Simulation summary

revTPSS run on CdCoSn2O6 (R3) finished: density of electronic states g(E) within roughly 0.4 eV on either side of the Fermi level = 0.035 states/eV per atom, spin polarization P close to the Fermi level = -74.60 %, highest spin moment of any atom = 2.616 μ_B
DFT-r2SCAN run on GaAl4P4As (R3m), (11-20) surface, 3.9 Å film finished: electron affinity (EA) = 3.65 eV
DFT-r2SCAN run on PdNiSi2 (Pmn21) finished: density of electronic states g(E) within roughly 0.4 eV on either side of the Fermi level = 0.280 states/eV per atom
PET-OMat-S (machine-learned potential) run on (100) CoCuAl2 surface (Pmn21, orthorhombic), 6.2 Å film finished: surface energy per unit area = 1.40 J m⁻²
HSE06@PBE run on 4H-stannic sulfide (P63mc, hexagonal), two-dimensional crystal, 5 layers finished: calculated lowest direct band-gap energy E_dir = 2.288 eV [expt.: bulk SnS2 (P-3m1): smallest direct gap = 2.88 eV (optical measurement)]
DFT-r2SCAN run on WMoC (Pna21), (010) surface, 12.2 Å film (remark: doubtful: it includes the strain energy of another functional's geometry) finished: surface energy per unit area = 3.12 J m⁻²
MACE-MPA-0 (machine-learned potential) run on (001) Zr2TiN3 surface (Immm, orthorhombic), 4.7 Å film finished: surface energy per unit area = 2.55 J m⁻²
optB86b-vdW run on Hf3P2 (Pnma, orthorhombic), W incorporated on the Hf sublattice (W_Hf) (site 1 of 3), 1 in 24 (remark: doubtful: it includes the strain energy of another functional's geometry) finished: substitution energy = 2.04 eV
r2SCAN+D3(BJ) run on NbMoS4 (P-3m1), As substituting for S (site 2 of 4), 12.5% As finished: density of electronic states g(E) within roughly 0.4 eV on either side of the Fermi level = 0.358 states/eV per atom
DFT-PBEsol run on SnGe4 (Cm, monoclinic), neutral Ge vacancy defect (v_Ge) (site 5 of 5), 30-atom cell finished: density of electronic states g(E) within roughly 0.4 eV on either side of the Fermi level = 0.270 states/eV per atom
rev-vdW-DF2 run on GeSb2SeTe3 (R3m), sheet, 1 layer (remark: doubtful) finished: electron affinity (EA) = 5.24 eV
optB88-vdW run on Pt2STe (R3m, rhombohedral), two-dimensional crystal, 2 layers finished: density of electronic states g(E) within roughly 0.2 eV on either side of the Fermi level = 0.530 states/eV per atom
DFT-PBE run on RuNi2Si6 (Immm, orthorhombic) finished: lattice parameter a = 3.849 Å, b-axis length = 5.574 Å, c = 11.69 Å, calculated density = 5.123 g/cm^3, mean nearest-neighbour distance = 2.367 Å, minimum interatomic distance = 2.355 Å
MACE-MPA-0 (machine-learned potential) run on La2BiAlO6 (R-3, rhombohedral) finished: shear modulus (VRH average) = 36.62 GPa, aggregate Young's modulus Y (VRH) = 100.3 GPa, elastic stiffness c11 = 233.7 GPa, elastic stiffness c12 = 116.6 GPa, elastic stiffness c13 = 69.80 GPa, elastic stiffness c33 = 194.2 GPa
DFT-PBEsol run on Rh2O3 (R-3c), (0001) surface, 9.2 Å film finished: E_vac − E_VBM = 4.99 eV
DFT-r2SCAN run on (010) gamma-aluminum trihydride surface, 7.4 Å film finished: E_vac − E_VBM = 7.34 eV
DFT-PBE run on pyrite-type SiAs2 (Pa-3), neutral C interstitial, 24-atom cell finished: density of electronic states g(E) within roughly 0.4 eV on either side of the Fermi level = 0.240 states/eV per atom
DFT-PBEsol run on SiGe5N8 (Pm, monoclinic), neutral N vacancy defect (v_N) (site 4 of 8), 28-atom cell, from the pure elements (remark: doubtful: it includes the strain energy of another functional's geometry) finished: E_form = 2.88 eV
PBEsol+D3 run on MgIn2, (010) slab, about 9 Å thick ({001} on the underlying tetragonal axes) finished: calculated VBM–CBM gap = 0.00 eV
PET-OMat-S (machine-learned potential) run on CsGeI3 (R3m), neutral Cs vacancy, 45-atom cell, from the pure elements finished: E_form = 3.05 eV
revPBE+D3(BJ) run on BiSb5Se3Te6 (Cm, monoclinic), two-dimensional crystal, 2 layers finished: E_vac − E_VBM = 4.68 eV
vdW-DF2 run on Mo2SSe2Te (P3m1, trigonal), neutral F in an interstitial position (F_i), 24-atom cell finished: calculated widest DOS gap near the Fermi level EF = 0.225 eV, calculated energy of the lowest unoccupied state relative to the highest occupied state = 0.000 eV
DFT-PBEsol run on NbSiC2 (P63mc, hexagonal) (remark: doubtful: it includes the strain energy of another functional's geometry) finished: E_form = 0.13 eV per atom
PBE+D4 run on Al4BSb2As3 (Imm2) (remark: doubtful: it includes the strain energy of another functional's geometry) finished: energy relative to the composition-weighted average of Al4BSb5 and Al4BAs5 in their Imm2 forms = 34.28 meV/atom
DFT-r2SCAN run on TiGa3, (100) slab, about 8 Å thick, with Ge for the outermost Ga finished: density of electronic states g(E) within roughly 0.2 eV on either side of the Fermi level = 0.443 states/eV per atom
DFT-r2SCAN run on Al3As2Sb (P3m1, trigonal) finished: volume = 25.0 Å3/atom
DFT-r2SCAN run on In2NAs (P3m1, trigonal), Cd incorporated on the In sublattice (Cd_In) (site 3 of 6), 16.7% Cd finished: density of electronic states g(E) within roughly 0.4 eV on either side of the Fermi level = 0.213 states/eV per atom
DFT-r2SCAN run on Pd5CdAs (P4/mmm), Pb substituting for As, 1 in 4 finished: lattice parameter a = 4.052 Å, c = 7.105 Å, average bond length at the dopant site (8 nearest neighbors) = 2.653 Å, change in average atomic volume = 2.779 %
DFT-PBE run on YScAlN3 (C2/c, monoclinic) finished: volume = 11.8 Å3/atom
DFT-PBE run on PbGeC2 (P3m1, trigonal) finished: elastic stiffness c44 = 70.31 GPa
DFT-HSE06 run on molybdenum(IV) selenide, Nb incorporated on the Mo sublattice (Nb_Mo) in a sheet, 14.3% Nb (remark: doubtful: the cells may be in different spin or electronic states, so their differences needn't come from the stated change) finished: calculated widest DOS gap near the Fermi level EF = 1.579 eV
DFT-PBEsol run on (001) Pd3B surface (Pnma, orthorhombic), 9.7 Å film finished: electron work function = 5.06 eV